Simulation summary

- monoclinic Hf2 N2 O1 (space group Cc): GLLB-SC directionally averaged hole effective mass (harmonic mean) 1.406 m_e
- monoclinic ordered Si0.3Ge0.7 (space group Cm): PBE formation energy 0.02 eV/atom
- hexagonal ordered W0.5Mo0.5SeTe (space group P-6m2), -2% uniaxial strain parallel to [11-20]: HSE06@PBE calculated minimum direct energy gap 1.429 eV
- tetragonal Sb2 Si1 Zn1 (space group I-42d): PBE calculated minimum direct energy gap 0.310 eV
- triclinic Fe2 Mn1 Ni1 O6 (space group P-1): PBE+U lattice parameter along the a axis 5.096 Å, unit-cell parameter b 5.288 Å, lattice constant c 7.635 Å
- hexagonal diamond Si (space group P63/mmc): vdW-DF-cx VRH shear modulus G 57.59 GPa, VRH Young's modulus 142.1 GPa, elastic constant C11 175.5 GPa, elastic constant C12 51.65 GPa, elastic constant C13 35.16 GPa; vs expt.: Si (Fd-3m): shear modulus = 64 GPa (300 K); Si (diamond, Fd-3m): Young's modulus = 169 GPa (298 K, in the (111) plane)
- orthorhombic Hf1 Si4 Ti2 V1 (space group Pmmm): PBE mean atomic volume 15.0 A^3/atom
- tetragonal ordered BaZr0.5Hf0.5O3 (space group P4/mmm): MACE-MPA-0 (machine-learned potential) mean atomic volume 15.1 A^3/atom
- α-cesium tin iodide, +0.8% uniaxial strain parallel to [001]: r2SCAN mass density 4.289 g cm⁻³, mean distance to the closest neighbouring atom 3.383 Å, shortest I–X distance (X in the first shell) 3.119 Å, longest I–X distance (X = first-shell neighbor) 3.146 Å, strain averaged over the two transverse directions -0.089 %
- hexagonal Co3 Ge1 Pd3 Si2 (space group P-6): RPBE average DOS within approximately ±0.2 eV of the Fermi level 0.879 states/eV per atom, spin polarization around the Fermi energy -52.40 %, highest spin moment of any atom 0.671 Bohr magnetons
- monoclinic As4 Mn4 Na1 Sc1 (space group C2/m): MACE-MPA-0 (machine-learned potential) incompressibility 68 GPa
- cubic Sb7 W3 (space group Im-3m): SevenNet-0 (machine-learned potential) formation energy 0.12 eV/atom
- orthorhombic ordered W0.5Mo0.5O3 (space group Amm2), -1% isotropic strain within the (001) plane: CHGNet 0.3.0 (machine-learned potential) mean atomic volume 14.4 A^3/atom
- trigonal Al1 B5 Sb6 (space group P3m1): PET-OMAD-S (machine-learned potential) mean atomic volume 19.4 A^3/atom
- MgZnSe2 (space group P3m1), +0.8% biaxial strain in the (0001) plane: HSE06 calculated minimum direct energy gap 2.578 eV
- cubic Ge1 Hf1 O3 (space group Pm-3m): PBEsol mean atomic volume 13.4 A^3/atom
- CdZnSe2 (space group P3m1): PBE calculated minimum direct energy gap 0.604 eV; vs expt.: CdZnSe2 (alloy, F-43m): band gap = 2.1 eV (experimental value quoted from Adachi's 2009 compilation)
- Ga6 S1 Se2 Te3, ultrathin sheet: LDA (remark: doubtful) EA 4.30 eV
- orthorhombic C1 Hf1 N1 W1 (space group Pmn21), in the NbWCN lattice: PBE average DOS within approximately ±0.2 eV of the Fermi level 0.614 states/eV per atom
- Mo (space group Im-3m): PBEsol average DOS within approximately ±0.2 eV of the Fermi level 0.630 states/eV per atom, avg. Fermi velocity vF 7.748 10⁵ m/s
- monoclinic ordered GaAs0.8Sb0.2 (space group Cm), +1.5% uniaxial strain parallel to [010]: PBEsol E(ε) − E(0) 1.699 meV per atom, uniaxial stress (tension positive) 1.493 GPa
- tetragonal Nb1 O6 Sr2 Zr1 (space group P4/mmm), P = 4 GPa: revPBE mean atomic volume 13.9 A^3/atom
- B3 zirconium carbide: r²SCAN+rVV10 mean atomic volume 16.4 A^3/atom; vs expt.: ZrC (Fm-3m): volume = 12.98 Å³/atom (298 K, diffraction)
- monoclinic zirconium germanate (ZrGeO4) (space group P21): PBE elastic-constant Debye temperature TD 472.7 K
- rhombohedral I4 Mg1 Pb1 (space group R-3m): rev-vdW-DF2 formation energy -0.91 eV/atom
- trigonal zirconium diselenide (ZrSe2) (space group P-3m1): LDA mean atomic volume 23.7 A^3/atom
- monoclinic ordered Mg0.2Zn0.8O (space group C2/m), +1.5% uniaxial strain parallel to [001]: rigid-ion Morse (force field) mean atomic volume 9.2 A^3/atom
- D019 Mg0.25Cd0.75: PET-OMat-S (machine-learned potential) frequency of the lowest Γ-point optical mode (negative values denote imaginary frequencies) 52.97 cm^-1
- B2 MnAu (space group Pm-3m), +1.5% isotropic strain within the (111) plane: PBE average DOS within approximately ±0.4 eV of the Fermi level 0.586 states/eV per atom, highest spin moment of any atom 3.830 Bohr magnetons, E(ε) − E(0) 5.426 meV per atom, average of the two in-plane principal stresses (tension taken as positive) 3.435 GPa; vs expt.: unstrained MnAu (CsCl type, tetragonally distorted at room temperature, P4/mmm): ordered moment = 4.6 μB (for Mn, extrapolated to 0 K)
- orthorhombic ordered Nb0.25Ta0.75 (space group Cmmm), in the NbW3 lattice: LDA+SOC average DOS within approximately ±0.2 eV of the Fermi level 1.340 states/eV per atom, avg. Fermi velocity vF 4.710 10⁵ m/s
- rhombohedral LaAlO3 (space group R-3c), +1.6% biaxial strain in the (0001) plane: optB88-vdW E(ε) − E(0) 6.638 meV per atom, average of the two in-plane principal stresses (tension taken as positive) 6.245 GPa
- hexagonal lithium iodate (LiIO3) (space group P63), -1% isotropic strain within the (0001) plane: MACE-MPA-0+D3(BJ) (machine-learned potential) mean atomic volume 12.8 A^3/atom; vs expt.: unstrained LiIO3 (P63): volume = 13.44 Å³/atom (diffraction)